[PET-OMat-S (machine-learned potential)] Ba2BiSbO6 (C2/m), Ge substituting for Bi, 1 in 4: substitution energy = 0.24 eV
[DD-r2SCANH] rhombohedral CdAl₄P₄Se (R3m), Al_{P}⁰ center (site 1 of 4), 40-atom supercell (remark: doubtful): net spin moment of the cell = 0.500 μB, largest spin moment on one atom = 0.067 μB
[HSE06] tetragonal Ti₂VO₆ (P4₂/mnm), Vac_{O}⁰ center (site 1 of 2), 36-atom supercell, referenced to the pure elements (remark: doubtful: it includes the strain energy of another functional's geometry): defect formation energy = 3.09 eV
[r²SCAN] monoclinic AgZnGaTe₃(0 1 0) surface (Cm), 4.3 Å slab: electron affinity = 3.30 eV
[r2SCAN+rVV10] wolframite-type nickel molybdate (remark: not the ground state): largest spin moment on one atom = 1.642 μB; vs experimental value: NiMoO4 (C2/m): ordered moment = 1.45 μB (for Ni, 1.5 K, neutron powder diffraction)
[HSE06] orthorhombic BaSr₂FeO₅(0 1 0) surface (Immm), 11.7 Å slab (remark: doubtful): work function = 4.44 eV
[SCAN] V12Cr2FeRu (I4/mmm) (remark: doubtful: it includes the strain energy of another functional's geometry): energy of formation = -0.11 eV/atom
[rVV10] ZrCl2I2 (P2/c), neutral Cu interstitial, 30-atom cell: largest spin moment on one atom = 0.198 μB
[MACE-MPA-0+D3(BJ) (machine-learned potential)] CuAgTlAlS4 (I-4): volume = 21.3 Å³/atom
[r2SCAN+D3(BJ)] monoclinic Hf₄S₅Se₂Te (Cm) (remark: doubtful: the average over energy may be far from the value at the Fermi level itself, and can even change the other way): density of states within about 0.4 eV of the Fermi level = 0.132 states/eV per atom
[r²SCAN] tetragonal Mg₅Sc₄ (I4/mmm): density of states within about 0.2 eV of the Fermi level = 1.078 states/eV per atom
[r2SCAN+rVV10] cubic ordered GeTe₀.₇₅Se₀.₂₅ (Pm-3m) (remark: doubtful: the cell and its end members may not have kept one structure): energy of mixing from GeTe and GeSe in the Fm-3m structure = 25.04 meV/atom
[HSE06] monoclinic ZnSnAsSb (Cc), Pb_{Sn} center, substituted fraction x = 1/8: substitution energy = 0.54 eV
[Stillinger-Weber (force field)] monoclinic Cd₆S₅Te (C2) (remark: without LO-TO splitting): top optical phonon = 374 cm-1
[r²SCAN] MgSiO3 post-perovskite (Cmcm), Pb substituting for Si, 16.7% Pb: computed widest gap near the Fermi level = 3.062 eV, computed gap between filled and empty levels = 3.062 eV; vs experimental value: undoped MgSiO3 (enstatite, Pbca): band gap = 8.8 eV (300 K, normal-incidence specular reflectance)
[LDA] orthorhombic Hf₂ZrTiO₈ (Imm2) (remark: doubtful: it includes the strain energy of another functional's geometry): energy of mixing from Hf3TiO8 and Zr3TiO8 in the Immm structure = 0.923 meV/atom
[r2SCAN+SOC] Hf2Ta2NbC5 (I4/mmm), neutral Ta vacancy, 50-atom cell, from the pure elements (remark: doubtful: it includes the strain energy of another functional's geometry): defect formation energy = 4.53 eV
[PBEsol] ThCo, (001)-cut slab, t ≈ 8 Å, outermost Co atoms replaced with Ir: density of states within about 0.2 eV of the Fermi level = 0.689 states/eV per atom
[SevenNet-0 (machine-learned potential)] monoclinic La₈Ag₂Al (C2/m): volume = 32.4 Å³/atom
[HSE06] monoclinic ordered Hf₀.₁₂₅Zr₀.₈₇₅N (C2/m), Se_{N} center (site 4 of 4), substituted fraction x = 1/24: density of states within about 0.4 eV of the Fermi level = 0.288 states/eV per atom
[PBEsol] rhombohedral NbPtCuNi₃ (R3m) (remark: doubtful: the average over energy may be far from the value at the Fermi level itself, and can even change the other way): density of states within about 0.4 eV of the Fermi level = 0.693 states/eV per atom
[r²SCAN] rhombohedral MgLa₂CoO₆ (R-3): lattice constant a = 5.483 Å, lattice constant c = 13.18 Å
[r2SCAN+SOC] trigonal In₇GaP₅As₃ (P3m1): computed widest gap near the Fermi level = 0.421 eV, computed gap between filled and empty levels = 0.421 eV
[PBEsol] hexagonal Nb₄Cr₃ (P6/mmm): density of states within about 0.4 eV of the Fermi level = 1.020 states/eV per atom